First-principles data

Crystal, Space group, Functional, Remark, net spin moment [μB per atom], lab value
Ba3Fe2TiO9, No. 186, HSE06, -, 0.00, -
Cs2BaSrH6, No. 14, r²SCAN, -, 0.00, -
NbN (niobium nitride), No. 109, r²SCAN, -, 0.00, -
Ti4Sb7Se17, No. 143, r2SCAN+D4, the magnetic order is undecided, 0.08, -
LuPaO4, No. 141, r²SCAN, -, 0.00, -
Hf3Ge, P42/n, r²SCAN, -, 0.00, -
Cu2HgSnTe4, No. 31, r2SCAN+rVV10, -, 0.00, -
Ce2Hf5N9, No. 12, r²SCAN, the magnetic order is undecided, 0.00, -
Rh (rhodium), No. 38, r²SCAN, -, 0.00, -
Hg2CdGa2Sn6I14Br2Cl8, P-1, HSE06+D3, -, 0.00, -
ReCoB, No. 62, r²SCAN, -, 0.00, -
CrSiTe3, R-3, r2SCAN+rVV10, -, 0.60, "saturation moment per atom 0.56 μB (single crystal, 2 K, vibrating sample magnetometry)"
cubic perovskite AgMgF3, -, r2SCAN+rVV10, -, 0.00, -
LaAlN2, No. 122, HSE06, -, 0.00, -
Rb6K12Tm6RhV11O48, P31m, r²SCAN, 4f moments left out, 0.00, -
Li6TaSb17O48, P1, HSE06, -, 0.00, -
NaAlSi2As4, I-4, r²SCAN, -, 0.00, -
Tb15PdP14, No. 87, r²SCAN, 4f moments left out, 0.00, -
α-antimony telluride, -, r2SCAN+D4, -, 0.00, -
GeNb3N4, No. 166, r²SCAN, -, 0.00, -
Gd12Mg3Al10Si6O48, P1, r²SCAN, the magnetic order is undecided, 0.00, -
Sc2Ta3Ge4, No. 62, r²SCAN, -, 0.00, -
TaFeAl, Cmcm, r²SCAN, -, 0.00, -
CsTa7Te4, No. 65, r2SCAN+rVV10, -, 0.00, -
Na2TaNbO4, Pmma, r2SCAN+rVV10, -, 0.00, -
Sc7Hg4B12, No. 187, r²SCAN, -, 0.00, -
Be26GeS27, No. 216, r²SCAN, -, 0.00, -
AcFe2Al9, No. 191, r²SCAN, -, 0.00, -
Ir2Si, No. 164, r2SCAN+rVV10, -, 0.00, -
Sr5Ga6O14, No. 36, r²SCAN, -, 0.00, -
LuTc2, P63/mmc, r²SCAN, -, 0.00, -
CoNi3Pt8, No. 164, r²SCAN, -, 0.00, -